Simulation summary

[DFT (r2SCAN)] open-framework silicon (Si24), Se at a substitutional site (site 1 of 3), 1 in 36: lattice constant a = 3.873 Å, lattice constant b = 10.74 Å, lattice constant c = 12.60 Å, mean distance from the doped site to its 4 nearest neighbours = 2.544 Å, change in volume per atom = 0.713 %
[DFT (r2SCAN)] Ga4Al8P11Se (Cm): lattice constant a = 13.43 Å, lattice constant b = 7.782 Å, lattice constant c = 11.62 Å
[DFT (r2SCAN)] CeCr2CSi2 (P4/mmm): lattice constant a = 3.970 Å, lattice constant c = 5.245 Å [measured: a = 4.014, c = 5.287 Å (diffraction)]
[r²SCAN+rVV10] Ge3Sb2SeTe5 (P1): lattice constant a = 4.154 Å, lattice constant b = 4.156 Å, lattice constant c = 21.27 Å
[r²SCAN+D3(BJ)] ZrMo2VS8 (Imm2): lattice constant a = 3.268 Å, lattice constant b = 24.30 Å, lattice constant c = 5.668 Å
[DFT (r2SCAN)] Ge3Si2C (P3m1), substitutional Ga impurity at the Si site (site 1 of 2), 1 in 18: lattice constant a = 3.711 Å, lattice constant c = 9.210 Å, mean distance from the doped site to its 4 nearest neighbours = 2.332 Å, change in volume per atom = 0.036 %
[DFT (r2SCAN)] Mg3Pd4In2 (P-3m1): lattice constant a = 4.527 Å, lattice constant c = 8.616 Å
[DFT (r2SCAN)] NbCoAl5 (P4/mmm): lattice constant a = 4.042 Å, lattice constant c = 6.507 Å
[DFT (r2SCAN)] CsCl-type NiMn: lattice constant a = 2.922 Å, density = 7.566 g/cm³, mean distance to the nearest neighbour = 2.530 Å, mean distance from Ni to its 8 nearest neighbours = 2.530 Å [measured: a = 2.98 Å (diffraction)]
[DFT (r2SCAN)] anti-rutile dititanium nitride, substitutional Nb impurity at the Ti site, 1 in 16: lattice constant a = 4.949 Å, lattice constant c = 3.028 Å, mean distance from the doped site to its 3 nearest neighbours = 2.132 Å, change in volume per atom = 0.734 %
[DFT (r2SCAN)] Cu2Sb-type manganese aluminum germanide, substitutional Co impurity at the Al site, 25% Co: lattice constant a = 3.806 Å, lattice constant c = 5.987 Å, mean distance from the doped site to its 9 nearest neighbours = 2.616 Å, change in volume per atom = -2.713 %
[DFT (r2SCAN)] Ga7BAs4Sb4 (P1), substitutional Si impurity at the As site (site 1 of 4), 1 in 8: lattice constant a = 4.060 Å, lattice constant b = 7.061 Å, lattice constant c = 14.30 Å, mean distance from the doped site to its 4 nearest neighbours = 2.374 Å, change in volume per atom = -0.474 %
[DFT (r2SCAN)] ordered AlP0.8Sb0.2 (I-4), substitutional C impurity at the P site, 1 in 16: lattice constant a = 8.784 Å, lattice constant c = 5.566 Å, mean distance from the doped site to its 4 nearest neighbours = 2.000 Å, change in volume per atom = -2.671 %
[DFT-PBEsol] MgYPt2 (P4/mmm): lattice constant a = 3.464 Å, lattice constant c = 6.049 Å, density = 11.52 g/cm³, mean distance to the nearest neighbour = 2.842 Å, shortest distance between two atoms = 2.803 Å
[DFT (r2SCAN)] PdGa3 (Cmcm): lattice constant a = 3.510 Å, lattice constant b = 8.991 Å, lattice constant c = 8.368 Å, density = 7.937 g/cm³, mean distance to the nearest neighbour = 2.536 Å, shortest distance between two atoms = 2.524 Å
[hybrid DFT (HSE06)] PbSnO3 (lead metastannate) (R3c): lattice constant a = 5.774 Å, lattice constant c = 14.17 Å, density = 9.104 g/cm³, mean distance to the nearest neighbour = 2.135 Å, mean distance from Sn to its 6 nearest neighbours = 2.067 Å [measured: PbSnO3 (phase not stated): density 8.1 g/cm³]
[DFT (r2SCAN)] Y6Se2S3 (C2/m), substitutional Lu impurity at the Y site (next to 6 S), 1 in 18: lattice constant a = 6.785 Å, lattice constant b = 3.919 Å, lattice constant c = 19.57 Å, mean distance from the doped site to its 6 nearest neighbours = 2.709 Å, change in volume per atom = -0.522 %
[r²SCAN+rVV10] TlCuS (P4/nmm), Cl substituting for S, 1 in 8: lattice constant a = 3.905 Å, lattice constant c = 8.143 Å, mean distance from the doped site to its 4 nearest neighbours = 2.903 Å, change in volume per atom = 1.149 %
[DFT (r2SCAN)] Mn5CoNi4 (P4/m): lattice constant a = 6.505 Å, lattice constant c = 2.915 Å, density = 7.653 g/cm³, mean distance to the nearest neighbour = 2.508 Å, mean distance from Co to its 8 nearest neighbours = 2.498 Å
[DFT (r2SCAN)] La5Si3O (P63/mcm), substitutional B impurity at the O site, 1 in 4: lattice constant a = 8.936 Å, lattice constant c = 6.890 Å, mean distance from the doped site to its 6 nearest neighbours = 2.729 Å, change in volume per atom = 2.230 %
[DFT (r2SCAN)] Cd2Mn3O8 (C2/m) (remark: not the ground state): lattice constant a = 10.80 Å, lattice constant b = 5.797 Å, lattice constant c = 4.927 Å [measured: a = 10.8, b = 5.8, c = 4.93 Å (powder X-ray diffraction, on the paper's own axes)]
[DFT (r2SCAN)] ordered AlP0.5As0.5 (P-4m2): lattice constant a = 3.941 Å, lattice constant c = 5.572 Å
[DFT-PBEsol] La2PdSb2 (P63mc): lattice constant a = 4.598 Å, lattice constant c = 15.36 Å
[DFT (r2SCAN)] Zr6NbRh5 (C2/m): lattice constant a = 8.135 Å, lattice constant b = 13.86 Å, lattice constant c = 4.632 Å
[DFT (r2SCAN)] Mg4Au5Cu (P4/mmm), substitutional Li impurity at the Mg site (8-fold site), 1 in 16: lattice constant a = 3.271 Å, lattice constant c = 15.63 Å, mean distance from the doped site to its 8 nearest neighbours = 2.772 Å, change in volume per atom = -0.675 %
[DFT (r2SCAN)] Cd5HgSe3Te3 (P3m1), substitutional P impurity at the Se site (site 1 of 3), 1 in 9: lattice constant a = 4.463 Å, lattice constant c = 22.15 Å, mean distance from the doped site to its 4 nearest neighbours = 2.514 Å, change in volume per atom = -0.955 %
[DFT (r2SCAN)] ordered PdIn0.5Ga0.5 (P63/mmc): lattice constant a = 4.181 Å, lattice constant c = 9.060 Å
[DFT-PBEsol] Co4PtNiAl2 (C2/m): lattice constant a = 8.131 Å, lattice constant b = 3.585 Å, lattice constant c = 7.108 Å
[DFT (r2SCAN)] Sc2ZnGa (Fm-3m): lattice constant a = 6.661 Å, density = 5.057 g/cm³, mean distance to the nearest neighbour = 2.884 Å, shortest distance between two atoms = 2.884 Å
[DFT (r2SCAN)] BeZn3Te4 (P-43m), substitutional Ga impurity at the Zn site, 1 in 12: lattice constant a = 6.026 Å, mean distance from the doped site to its 4 nearest neighbours = 2.769 Å, change in volume per atom = 1.284 %
[DFT (r2SCAN)] MgPt7 (Fm-3m), substitutional Fe impurity at the Pt site (next to 12 Pt), 3.57% Fe: lattice constant a = 7.854 Å, mean distance from the doped site to its 12 nearest neighbours = 2.741 Å, change in volume per atom = -0.486 %
[DFT (r2SCAN)] HfTa2MoC4 (C2/m): lattice constant a = 10.49 Å, lattice constant b = 3.157 Å, lattice constant c = 5.508 Å, density = 12.65 g/cm³, mean distance to the nearest neighbour = 2.207 Å, β of the conventional cell = 99.91 °